Calculated properties

Within PET-MAD-S 1.6 (machine-learned potential), Au2Pb (Fd-3m) is found to have a volume of 22 Å³ per atom. Experimentally, Au2Pb (Fd-3m) has a volume of 20.75 Å³/atom (diffraction).
Within LDA, Zn5STe4 (R3m) is found to have a hole mass (harmonic mean over directions) of 0.196 m_e.
ZrSiC₂ (P6₃mc, hexagonal) was studied in GGA-PBE, where its lattice constant a equals 3.314 Å, its lattice constant c equals 11.29 Å, its density equals 4.434 g/cm³ and its mean distance to the nearest neighbour equals 1.984 Å.
Within GGA-PBEsol, ScGaO₃ (R3c, rhombohedral) (same cell size and shape as ScAlO₃) is found to have a lowest optical phonon at the zone centre (negative if imaginary) of 203.0 cm⁻¹, a mean electronic relative permittivity of 4.561, a long-wavelength refractive index (mean over directions) of 2.136 and a birefringence (extraordinary less ordinary index) of -0.081.